Computed values

Within HSE06, K3Nd3US8 (No. 166) (remark: 4f levels left out) is found to have a calculated Eg^dir of 2.59 eV.

Within HSE06, K2BaPbBi2 (Pmc21) is found to have a calculated Eg^dir of 0.67 eV and a calculated band gap including spin-orbit coupling of 0.00 eV.

Within r2SCAN, Lu4Al2O9 (P21/c) is found to have a calculated Eg^dir of 4.66 eV.

As measured, Cs3Cd2Cl7 (Ruddlesden-Popper n=2, I4/mmm) has an optical gap of 4.7 eV (nanostructure, diffuse reflectance UV-vis). Within HSE06, Ruddlesden–Popper Cs3Cd2Cl7 is found to have a calculated Eg^dir of 4.40 eV and a calculated band gap including spin-orbit coupling of 3.85 eV.

Mn2Ga4O9 (No. 15) was studied in r2SCAN+U, where its calculated Eg^dir equals 1.36 eV.

Within HSE06, Rb2LiUSe4 (No. 10) is found to have a calculated Eg^dir of 1.80 eV.

Within HSE06, FrCuNiF6 (No. 74) is found to have a calculated Eg^dir of 0.93 eV.

RbNaCo2Cl6 (C2/c) was studied in r2SCAN+U+rVV10, where its calculated Eg^dir equals 3.45 eV.

Within HSE06, Cr2VI6 (No. 12) is found to have a calculated Eg^dir of 1.81 eV and a calculated band gap including spin-orbit coupling of 1.64 eV.

Within HSE06, AuSbSe3 (No. 12) is found to have a calculated Eg^dir of 0.77 eV, a calculated band gap including spin-orbit coupling of 0.51 eV and a calculated spin-orbit-corrected direct band-gap energy of 0.78 eV.

TlYGeS4 (P21/m) was studied in r2SCAN+rVV10, where its calculated Eg^dir equals 2.31 eV and its calculated band gap including spin-orbit coupling equals 2.21 eV.

KMnGeF5 (C2/c) was studied in HSE06, where its calculated Eg^dir equals 4.85 eV.